First-principles data

formula	symmetry	case	theory	remark	result	observed
Zr3Ga2	P4/mbm	(211) surface	the study of adsorption in HSE06+D4 (starting from r2SCAN's structures)	-	HSE06+D4 adsorption energy of hydrogen -1.41 eV	-
yttrium scandium nitride (Y5ScN6)	No. 12	-	r2SCAN	-	calculated direct gap Eg^dir 0.98 eV	-
P1 Sb31 Si16 Zn16(10-1) surface	No. 5	-	r2SCAN	-	surface formation energy 0.68 J m-2	-
FeB-type HfB	Pnma	-	r2SCAN	-	total magnetic moment per atom 0.00 μB/atom	-
Ca4 F5 N1	No. 71	-	an estimate of Ce³⁺'s light (PBEsol ΔSCF and a learned potential's force constants)	-	estimated ΔE_Stokes(Ce³⁺) 0.50 eV; estimated FWHM of each of the two Ce³⁺ emission bands at 300 K 287 meV	-
barium tin sulfide (BaSn3S4)	No. 8	-	r2SCAN+rVV10	-	shear modulus 19 GPa; Young modulus 47 GPa	-
β-aluminium telluride	No. 14	-	r2SCAN+rVV10	-	E_f -0.53 eV atom⁻¹	Al2Te3 (phase not stated): formation enthalpy -318.8 kJ/mol (298 K)
Fe-Pd-Cu compound FePd15Cu4	No. 123	-	r2SCAN	-	highest magnetic moment on any atom 3.57 μB; saturation magnetic polarisation Js 0.00 T; absolute value of the spin polarization at EF 0.00 %; ferromagnetic stabilization energy relative to the lowest competing magnetic order -6 meV per magnetic atom	-
rubidium sodium chromium oxide (RbNa2CrO4)	No. 121	-	r2SCAN+U	-	calculated density 3.31 g/cc; energy relative to the most stable decomposition products 6 meV atom⁻¹	-
strontium manganese silicide (SrMnSi2)	No. 63	-	r2SCAN	-	E_f -0.41 eV atom⁻¹	-
Cs8CoAu8I16Br7	P1	-	r2SCAN+rVV10	the magnetic order is undecided	total magnetic moment per atom 0.05 μB/atom	-
strontium calcium fluoride (SrCa2F6)	No. 139	-	r2SCAN+rVV10	-	bulk modulus K 87 GPa	-
iron titanium oxide (Fe9Ti3O16)	No. 2	-	r2SCAN+U	-	total magnetic moment per atom 0.07 μB/atom	-
Ba-Y-Mg compound Ba3YMg4	No. 123	(103) surface	r2SCAN	-	vacuum work function 2.76 eV	-
W-Rh compound WRh	No. 51	(001) surface	r2SCAN	-	DFT-r2SCAN H2O adsorption energy -0.46 eV; DFT-r2SCAN NH3 adsorption energy -0.83 eV; adsorption energy of H2O relative to that of NH3 at the r²SCAN level 0.37 eV	-
potassium strontium phosphide (KSrP)	No. 62	-	HSE06	-	calculated direct gap Eg^dir 2.18 eV; calculated band gap with SOC 2.18 eV; calculated density 2.73 g/cc; energy relative to the most stable decomposition products -38 meV atom⁻¹	-
thulium silver molybdenum oxide (TmAgMo2O8)	No. 126	-	HSE06	4f moments left out	total magnetic moment per atom 0.00 μB/atom	-
GdNiO3 (gadolinium nickelate)	No. 62	(001) surface	r2SCAN	-	surface formation energy 1.51 J m-2	-
Nb2 O12 Pb4 Ti1 Zn1	No. 6	-	r2SCAN	-	total magnetic moment per atom 0.00 μB/atom	-
Ge1 Rb2 S3(11-1) surface	No. 12	-	r2SCAN	-	surface formation energy 0.16 J m-2	-
lizardite-1T (Mg3Si2O5(OH)4)	-	-	r2SCAN+rVV10	-	shear modulus 36 GPa; Young modulus 93 GPa	Mg3Si2O5(OH)4 (chrysotile): Young's modulus 160 GPa (asbestos fibres, tensile, along fibre axis)
CaCu5-type LaNi5	P6/mmm	-	r2SCAN	-	total magnetic moment per atom 0.30 μB/atom	-
In-Ga-Bi compound In3GaBi4	No. 215	-	r2SCAN+rVV10	-	total magnetic moment per atom 0.00 μB/atom	-
NbRhSn half-Heusler(100) surface	-	-	r2SCAN+rVV10	-	surface formation energy 2.47 J m-2	-
strontium lead oxide (Sr6Pb2O)	No. 14	-	r2SCAN+rVV10	-	total magnetic moment per atom 0.00 μB/atom	-
I4 K6 O1	No. 167	-	DD-r2SCANH with spin-orbit coupling	-	DD-r²SCANH Eg(min. direct) − Eg(fundamental) 0.00 eV	-
HgZn3Se4	P-43m	(110) surface	r2SCAN	-	surface formation energy 0.34 J m-2	-
Ge2 Se5 Sr2	No. 14	-	r2SCAN	-	bulk modulus K 33 GPa	-
ScGaN2	Pna21	(320) surface	r2SCAN	-	surface formation energy 1.66 J m-2	-
Ti-W-Re compound TiWRe	No. 107	-	r2SCAN+rVV10	-	shear modulus 145 GPa; Young modulus 367 GPa	-
CaCuIn3	Pnma	-	r2SCAN+rVV10	-	total magnetic moment per atom 0.00 μB/atom	-
lanthanum iron nickel germanide (LaFeNi8Ge4)	No. 140	-	r2SCAN	-	bulk modulus K 163 GPa	-